First-principles data

r2SCAN gives Co2Pt3Ga in Cmmm, no. 65 an average volume per atom of 14 Å³ per atom. r2SCAN gives KBa2Au4 in I-42d, no. 122 an average volume per atom of 33 Å³ per atom. PBEsol predicts that Sc3Al2 in P42/mnm, no. 136 has an average volume per atom of 21 Å³ per atom. r2SCAN+rVV10 gives Ta5Mo2As2 in I4/mmm an average volume per atom of 17 Å³ per atom. r2SCANh predicts that TlLa3Mo6O24 in P1 has an average volume per atom of 15 Å³ per atom. r2SCAN predicts that enargite-type Cu3PSe4 has an average volume per atom of 20 Å³ per atom. As measured, it has a volume of 20.39 Å³/atom (diffraction). r2SCAN gives NiHf3S6 in R3, no. 146 an average volume per atom of 20 Å³ per atom. r2SCAN+rVV10 gives Li2W5S12 in P2, no. 3 an average volume per atom of 22 Å³ per atom. r2SCAN predicts that Sr3PtSn2O9 in P21/c has an average volume per atom of 13 Å³ per atom. r2SCAN predicts that TaFeSn in F-43m, no. 216 has an average volume per atom of 18 Å³ per atom. r2SCAN predicts that Na4Zn3S5 in Pnma, no. 62 has an average volume per atom of 20 Å³ per atom. r2SCAN gives La2LuGa4AlO12 in Ibca, no. 73 an average volume per atom of 12 Å³ per atom. r2SCAN gives YRh2Si2 in I4/mmm, no. 139 an average volume per atom of 16 Å³ per atom. r2SCAN+rVV10 predicts that La5Zn3P3O5Br2 in P4/nmm, no. 129 has an average volume per atom of 19 Å³ per atom. PBEsol predicts that TiO2 in I4/m has an average volume per atom of 11 Å³ per atom. Measurements on TiO2 (P42/mnm) find a volume of 10.39 Å³/atom (diffraction). r2SCAN gives Fe3Pd in Fm-3m, no. 225 an average volume per atom of 13 Å³ per atom. Experiment gives Fe3Pd (Pm-3m) a volume of 13.91 Å³/atom (diffraction).